First-principles data

NbMnCoGa (space group F$\bar{4}$3m), (110) slab, 4.2 Å film | HSE | maximum spin magnetic moment on a single atom: 3.699 μB
Zr$_{3}$AuC (space group Cmcm), (110) slab, 12.9 Å film | HSE (remark: doubtful: it includes the strain energy of another functional's geometry) | specific surface energy: 2.1 J m-2
Ti5Ru6As, (001) film, about 13 Å thick (on the ordered crystal's own axes), with Hf for the outermost Ti | PBEsol+DMFT | largest long-lived d-shell local moment in the paramagnetic state: 0.064 μB | largest instantaneous d-electron local moment: 1.540 μB | quasiparticle mass renormalisation: 1.077
Mg$_{3}$Zr$_{2}$ (space group R$\bar{3}$m) | HSE (remark: doubtful: it includes the strain energy of another functional's geometry) | heat of formation: 0.0 eV/atom
Si2CN4 (space group Aea2), Mn substituting for Si, 25% Mn | SOGGA11-X | calculated largest spacing between adjacent energy levels near the Fermi level: 3.379 eV | calculated energy gap between occupied and unoccupied states: 3.379 eV | net magnetic moment of the simulation cell (spin only): 3 μB | maximum spin magnetic moment on a single atom: 3.111 μB
MgHg3Te4 (space group R3m), (11-20) surface, 4.6 Å film | r²SCAN | electron affinity: 3.5 eV
CsVS$_{2}$O$_{8}$ (space group P$\bar{3}$), neutral hydrogen interstitial defect (H$_\text{i}$), 36-atom cell, from the pure elements | r²SCAN+D3(BJ) (remark: doubtful: it includes the strain energy of another functional's geometry) | formation energy E$_{f}$: 0.7 eV
BaBiS$_{2}$F (space group P4/nmm) | r²SCAN | calculated E$_{g}$: 1.1 eV
In$_{6}$GaAlN$_{8}$ (space group Pm), neutral missing nitrogen atom (v$_\text{N}$) (site 1 of 8), 32-atom cell | HSE | calculated largest spacing between adjacent energy levels near the Fermi level: 1.567 eV | calculated energy gap between occupied and unoccupied states: 0.000 eV
Pd$_{8}$AuIn$_{2}$ (space group Immm) | r²SCAN | heat of formation: -0.3 eV/atom
La$_{4}$P$_{4}$SeS$_{3}$ (space group Pmn2$_{1}$) | PET-OMAD-S+D3(BJ) (machine-learned potential) | S-wave velocity of the polycrystalline material: 2.283 km/s | Debye temperature from elastic constants: 270.1 K
TiTaIr$_{2}$ (space group P4/mmm), (110) slab, 6.1 Å film | r²SCAN | calculated E$_{g}$: 0.0 eV
NbAuAl (space group P$\bar{6}$m2) | GGA-PBEsol | density of states within about 0.2 eV of the Fermi energy: 0.648 states/eV per atom | avg. Fermi velocity v$_{F}$: 2.839 10⁵ m/s
MgZn$_{2}$S$_{2}$Te (space group Imm2), (100) slab, 4.0 Å film | r²SCAN | E$_{vac}$ − E$_{VBM}$: 5.6 eV
V2Pd9Bi (space group P4/mmm), neutral Bi-on-V antisite, 24-atom cell | r²SCAN | density of states within about 0.4 eV of the Fermi energy: 0.604 states/eV per atom | spin polarization near E$_{F}$: 40.90 % | net magnetic moment of the simulation cell (spin only): 5.083 μB | maximum spin magnetic moment on a single atom: 1.914 μB
W$_{2}$NCl$_{8}$ (space group P$\bar{1}$), carbon on the nitrogen site (C$_\text{N}$), 1 in 4 | LDA | density of states within about 0.4 eV of the Fermi energy: 0.524 states/eV per atom
La3Rh2In2Ga (space group Amm2) | WC (remark: doubtful: it includes the strain energy of another functional's geometry) | heat of formation: -0.6 eV/atom
orthorhombic perovskite CaIrO$_{3}$, (001) slab, 10.5 Å film | LDA | calculated E$_{g}$: 0.0 eV; vs expt.: bulk CaIrO3 (post-perovskite, Cmcm): band gap 0.34 eV (resistivity)
ZrTiMoPd (space group F$\bar{4}$3m) | LAK | density of states within about 0.4 eV of the Fermi energy: 0.522 states/eV per atom
ordered Zr$_{0.5}$Ti$_{1.5}$Ru (space group P4/mmm), tungsten on the titanium site (W$_\text{Ti}$) (13-fold site), 1 in 12 | MS-B86bl | density of states within about 0.4 eV of the Fermi energy: 0.716 states/eV per atom
SrSiV2O8 (space group P-3), neutral O vacancy (3-fold site), 36-atom cell | HSE | calculated energy gap between occupied and unoccupied states: 2.475 eV | net magnetic moment of the simulation cell (spin only): 2 μB
LiC$_{2}$HO$_{2}$ (space group P$\bar{1}$) | vdW-DF-C09 | calculated minimum direct energy gap: 3.250 eV
CaScCu$_{2}$Ga$_{2}$ (space group P$\bar{3}$m1), neutral missing copper atom (v$_\text{Cu}$), 36-atom cell | r²SCAN+SOC | density of states within about 0.4 eV of the Fermi energy: 0.488 states/eV per atom
BaRa$_{2}$Al$_{3}$Si$_{3}$H$_{3}$ (space group R3) | HSE | atomic volume: 22 A^3/atom